Simulation summary

[DFT-PBEsol] orthorhombic CaNiSi (Pnma, orthorhombic): calculated bandgap = 0.00 eV
[DFT-r2SCAN] tetragonal SrLa₂Al₃O₉ (P4/mmm, tetragonal): calculated bandgap = 0.00 eV
[DFT-r2SCAN] rhombohedral Ge₂SiN₄ (R-3, rhombohedral): calculated bandgap = 3.52 eV
[DFT-HSE06] monoclinic Li₂₅Zr₁₂CN₂₃ (Cm, monoclinic): calculated bandgap = 2.50 eV
[DFT-HSE06] rhombohedral AuInSe₂ (R-3m, rhombohedral): calculated bandgap = 0.75 eV
[DFT-HSE06] CaFe2O4-type BaLa₂O₄: calculated bandgap = 4.55 eV
[DFT-HSE06] monoclinic La₂TeO₆ (P2₁, monoclinic): calculated bandgap = 5.02 eV; vs observed: La2TeO6 (P212121): optical gap 4.3 eV (roughly, at an unstated temperature, from a diffuse-reflectance Tauc plot, on a powder)
[DFT-HSE06] tetragonal Cu₁₀Mn₂Sb₄S₁₃ (I-42m, tetragonal): calculated bandgap = 1.81 eV
[DFT-HSE06] Cu21W11Se4S40 (P1): calculated bandgap = 0.19 eV
[DFT-HSE06] Ge2TeS (Pmc21): calculated bandgap = 1.10 eV
[DFT-r2SCAN] orthorhombic MgAl₂O₄ (Imma, orthorhombic): calculated bandgap = 5.65 eV
[DFT-HSE06] tetragonal RbYTi₂O₆ (P4/mmm, tetragonal): calculated bandgap = 4.31 eV
[DFT-r2SCAN] trigonal Pt₂CuSi₂ (P-3m1, trigonal): calculated bandgap = 0.00 eV
[DFT-HSE06] monoclinic GaAlO₃ (P2/c, monoclinic): calculated bandgap = 6.05 eV; vs observed: GaAlO3 (alloy, R-3c): band gap 6.45 eV (film, XPS energy-loss onset)
[DFT-r2SCAN] trigonal CaSn₂Te₃ (P-3m1, trigonal): calculated bandgap = 0.83 eV
[DFT-HSE06] hexagonal WN₂ (P6₄22, hexagonal): calculated bandgap = 1.62 eV